Calculated properties

According to DFT (r2SCAN), Bi3 La3 Se1 Te2 Y3 (Cm) (at 1 GPa) (remark: without LO-TO splitting) has a maximum zone-center phonon frequency (no LO-TO splitting) of 161 cm-1.
At the DFT-LDA level, B2 NiMn shows a magnetic moment of 2.1 μ_B/atom.
At the HSEsol level, In4N2PAs (I-4) (+3% biaxial strain in the (001) plane, other dimensions held) shows an E(ε) − E(0) of 25.30 meV/atom and a mean in-plane stress σ∥ (positive = tensile) of 6.180 GPa.
According to DFT (r2SCAN), Cu1 Lu1 O2 (P63/mmc) (-0.5% biaxial strain in the (10-10) plane) has an E(ε) − E(0) of 0.666 meV/atom and a mean in-plane stress σ∥ (positive = tensile) of -1.484 GPa.
At the DFT (r2SCAN) level, NiAuIn (Imma) (+3% uniaxial strain along [010], other dimensions held) shows a calculated band gap of 0.0 eV.
At the r2SCAN+rVV10 level, TlGaSSe (C2/m) (-1.5% uniaxial strain along [100]) shows a softest optical mode frequency at q = 0 (negative if unstable) of 32.29 cm-1.
At the DFT (r2SCAN) level, monoclinic ZnMoO4 (-4.5% biaxial strain in the (100) plane, other dimensions held) (remark: without LO-TO splitting) shows a maximum zone-center phonon frequency (no LO-TO splitting) of 929 cm-1. Experiment gives unstrained ZnMoO4 (P2/c) a highest zone-centre phonon of 878 cm⁻¹ (powder, FT-Raman).
According to rigid-ion Morse (force field), O4 Si1 Ti1 (I-4) (-1% biaxial strain in the (001) plane) has an E(ε) − E(0) of 1.130 meV/atom and a mean in-plane stress σ∥ (positive = tensile) of -0.925 GPa.
At the HSE06+D3(BJ) level, As3 Sc1 Se6 (R3m) (on the lattice of ScSb3Se6) shows a calculated band gap of 0.7 eV.
At the DFT (PBEsol) level, Fr1 In1 O2 (I-42d) (+2% uniaxial strain along [100], other dimensions held) shows an E(ε) − E(0) of 2.552 meV/atom and a uniaxial stress (+ tensile, − compressive) of 1.912 GPa.
According to r2SCAN+rVV10, Se1 Sn1 Te1 (P-3m1) (on the lattice of TiSeTe) has a softest optical mode frequency at q = 0 (negative if unstable) of 31.71 cm-1.
At the r2SCAN+rVV10 level, C3 O1 Ti4 (Cmmm) shows a ΔEf of -1.6 eV per atom.
At the DFT-LDA level, AuIrO2 (P63/mmc) shows a softest optical mode frequency at q = 0 (negative if unstable) of 27.46 cm-1.
According to HISS, Cd1 I6 Sn2 (C2/m) (-1% uniaxial strain along [100]) has a calculated band gap of 2.4 eV.
At the hybrid DFT (HSE06) level, pirquitasite (Ag2ZnSnS4) (I-4) (at 8 GPa) shows an a of 5.679 Å, a c-axis lattice parameter of 10.38 Å, a theoretical density of 5.241 g/cc, an average nearest-neighbor distance of 2.333 Å, a minimum first-shell coordination distance d_min of Sn of 2.360 Å and a largest Sn–ligand distance in the first coordination shell of 2.360 Å. Experiment gives Ag2ZnSnS4 (pirquitasite, I-4) at ambient pressure a density of 4.822 g/cm³ (X-ray density, natural mineral). Experiment gives Ag2ZnSnS4 (I-4) at ambient pressure a = 5.813, c = 10.779 Å (295 K, joint neutron and X-ray powder Rietveld refinement).
According to hybrid DFT (HSE06), Al1 Cu1 S4 Sn1 (I-4) has a softest optical mode frequency at q = 0 (negative if unstable) of 87.76 cm-1.
At the DFT (PBEsol) level, CsNbO3 (P4mm) shows a static dielectric constant of 31.
At the DFT (PBEsol) level, Nb3 W2 (R-3m) (remark: without LO-TO splitting) shows a maximum zone-center phonon frequency (no LO-TO splitting) of 241 cm-1.
At the DFT-LDA level, Al1 In1 Si2 Sr2 Zn4 (C2) shows a density of states within about 0.2 eV of the Fermi energy of 0.230 states/eV per atom.
At the hybrid DFT (HSE06) level, Cu2 Ga1 Ti1 (Fm-3m) shows a density of states within about 0.2 eV of the Fermi energy of 0.321 states/eV per atom and an avg. Fermi velocity vF of 6.642 10⁵ m/s.
At the B1WC level, Al2 Ga1 In2 P5 (R3m) (at 1 GPa) shows a calculated direct gap Eg,dir of 1.973 eV.
At the hybrid DFT (HSE06) level, As2 In7 P5 (R3m) shows a calculated band gap of 0.9 eV.
According to DFT-LDA, Al1 Ge1 O8 Sc3 (Cm) (remark: doubtful: it includes the strain energy of another functional's geometry) has an E_mix (ref. Al4GeO8 and Sc4GeO8, both C2/m) of 44.94 meV/atom.
At the hybrid DFT (HSE06) level, C3 Mo2 Ti2 (I4/mmm) shows a density of states within about 0.2 eV of the Fermi energy of 0.411 states/eV per atom.